Calculated properties

Compound & Space group & Case & experiment & Method & Remark & Result \\
\hline
SnC & P63mc & neutral Sn-on-C antisite (site 1 of 3), 36-atom cell & - & DFT-PBEsol & doubtful & calculated largest eigenvalue gap in the neighborhood of the Fermi level 0.203 eV \\
ordered Sn$_{0.25}$Ge$_{0.75}$Se$_2$ & P$\bar{4}$ & $\mathrm{Bi_{Ge}}$ defect (site 1 of 2), 1 of 6 replaced & - & DFT-r2SCAN & - & calculated largest eigenvalue gap in the neighborhood of the Fermi level 0.224 eV; calculated gap between the highest occupied and lowest unoccupied levels 0.000 eV \\
pyrite-type ZnSe$_2$ & Pa$\bar{3}$ & $\mathrm{v_{Se}}$ (q = 0) defect, 24-atom simulation cell & - & PBE0 & - & calculated largest eigenvalue gap in the neighborhood of the Fermi level 2.382 eV; calculated gap between the highest occupied and lowest unoccupied levels 2.382 eV \\
ZnSnO$_3$ & R32 & $\mathrm{Ag_{Zn}}$ defect, 25% Ag doping & ZnSnO3 (phase not stated): band gap 3.5 eV (1e+20 carriers per cm³) & DFT-PBE & - & calculated largest eigenvalue gap in the neighborhood of the Fermi level 0.413 eV; calculated gap between the highest occupied and lowest unoccupied levels 0.000 eV \\
MgH$_2$MoO$_5$ & P$\bar{1}$ & $\mathrm{v_{O}}$ (q = 0) defect (site 2 of 5), 36-atom simulation cell & - & DFT-PBEsol & - & calculated largest eigenvalue gap in the neighborhood of the Fermi level 2.836 eV; calculated gap between the highest occupied and lowest unoccupied levels 1.155 eV \\
wurtzite GaAs & P6$_3$mc & $\mathrm{Pb_{Ga}}$ defect, 1 of 24 replaced & undoped GaAs (phase not stated): band gap 1.42 eV (crystalline material) & DFT-r2SCAN & - & calculated largest eigenvalue gap in the neighborhood of the Fermi level 0.715 eV; calculated gap between the highest occupied and lowest unoccupied levels 0.000 eV \\
Sb$_2$SSeI$_2$ & Pmc2$_1$ & - & - & HSE06@PBE & - & calculated largest eigenvalue gap in the neighborhood of the Fermi level 1.930 eV; calculated gap between the highest occupied and lowest unoccupied levels 1.930 eV \\
cubic Hf3N4 & I-43d & - & band gap 1.8 eV (cubic Th3P4 type, nearly direct; spectroscopy combined with theory, soft X-ray spectroscopy) & DFT-r2SCAN & - & calculated largest eigenvalue gap in the neighborhood of the Fermi level 1.386 eV; calculated gap between the highest occupied and lowest unoccupied levels 1.386 eV \\
MgZn$_2$O$_3$ & P3m1 & $\mathrm{Ga_{Zn}}$ defect (site 2 of 4), 1 of 12 replaced & MgZn2O3 (alloy, P63mc): band gap 3.99 eV (film, optical transmission) & DFT (LDA) & - & calculated largest eigenvalue gap in the neighborhood of the Fermi level 0.986 eV; calculated gap between the highest occupied and lowest unoccupied levels 0.000 eV \\
GaN & - & $\mathrm{v_{N}}$ (q = 0) defect, 36-atom simulation cell & undoped GaN (wurtzite, P63mc): band gap 3.4 eV (at Γ) & DFT-PBE & - & calculated largest eigenvalue gap in the neighborhood of the Fermi level 2.250 eV; calculated gap between the highest occupied and lowest unoccupied levels 0.000 eV \\
Cd4SSeTe2 & Pm & neutral Te vacancy (site 1 of 2), simulation box of 32 atoms & - & HSE06@PBE & - & calculated largest eigenvalue gap in the neighborhood of the Fermi level 1.335 eV; calculated gap between the highest occupied and lowest unoccupied levels 1.335 eV \\
orthorhombic MgSiN$_2$ & - & $\mathrm{B_{Si}}$ defect, 25% B doping & undoped MgSiN2 (wurtzite-type superstructure, orthorhombic, Pna21): band gap 5.6 eV (powder, X-ray absorption and emission spectroscopy) & DFT-PBE & - & calculated largest eigenvalue gap in the neighborhood of the Fermi level 3.713 eV; calculated gap between the highest occupied and lowest unoccupied levels 0.000 eV \\